Simulation summary

| compound | space group | system | observed | theory | cell volume per atom [Å³/atom] |
|---|---|---|---|---|---|
| Ge₂I₆Sr | C2/m, #12 | - | - | LDA | 36.3 |
| HfS₃Se₃Zr₂ | R3, #146 | -0.5% uniaxial strain along [11-20] | - | r2SCAN+D3(BJ) | 23.9 |
| Cr₂W₅ | C2/m, #12 | -2.4% biaxial strain in the (010) plane | - | SevenNet-l3i5 (machine-learned potential) | 14.8 |
| Li₂CN₂ (lithium carbodiimide) | I4/mmm, #139 | -0.5% biaxial strain in the (001) plane | unstrained Li2CN2 (I4/mmm): volume 11.78 Å³/atom (diffraction) | LDA | 10.9 |
| S₃Se₃Sn₂Ti | R3, #146 | -1% uniaxial strain along [11-20] | - | rev-vdW-DF2 | 23.7 |
| Sr2LiAuIn4 | Amm2 | - | - | PBEsol | 25.1 |
| CdS₂Se₂Zn₃ | R-3m, #166 | - | - | PBEsol | 18.0 |
| Pb₇S₆Se | R-3, #148 | - | - | PBEsol | 26.1 |
| Bi₃La₄Te | P2/c, #13 | +0.5% biaxial strain in the (100) plane | - | HSE06 | 35.9 |
| La₂O₂PdSb₂Zn | P-4m2, #115 | - | - | WC | 20.5 |
| PtRh₃Y₄ | P4/mmm, #123 | - | - | r2SCAN | 20.2 |
| AgGdO₂ | P6₃/mmc, #194 | - | - | PBEsol | 16.8 |
| O₆SY₂ | I-42m, #121 | - | - | AM05 | 12.6 |
| Pd₇Ta | I4/mmm, #139 | -1.5% biaxial strain in the (110) plane | - | PBEsol | 14.6 |
| CGe₁₃Si₂ | P3m1, #156 | +1% biaxial strain in the (0001) plane | - | PET-MAD-S 1.6 (machine-learned potential) | 21.5 |
| AgAlGeO₄ | I-4, #82 | I-4 order with 100% unlike pairs | - | MACE-MPA-0 (machine-learned potential) | 15.1 |
| bcc nickel | - | - | Ni (Fm-3m): volume 10.94 Å³/atom (diffraction) | MEAM (force field) | 10.9 |
| Hg₃Pb₂Rb₂S₈ | P-1, #2 | - | - | PBEsol | 28.3 |
| Al₄AsGa₃P₆ | R3m, #160 | +3.6% biaxial strain in the (0001) plane | - | HSE06 | 21.8 |
| NbGe₂ (niobium digermanide) | I4/mmm, #139 | +0.75% biaxial strain in the (001) plane | - | HISS | 16.1 |
| As₄BeMgSi₂ | I-4, #82 | -2% biaxial strain in the (001) plane | - | mBEEF | 20.5 |
| AlCo₄GeMn₂ | P4/mmm, #123 | - | - | r2SCAN | 11.4 |
| FeNi₃Pd | Cmcm, #63 | - | - | PET-OMat-S (machine-learned potential) | 12.0 |
| BiHf₂KO₆ | R3, #146 | - | - | MACE-MPA-0 (machine-learned potential) | 14.4 |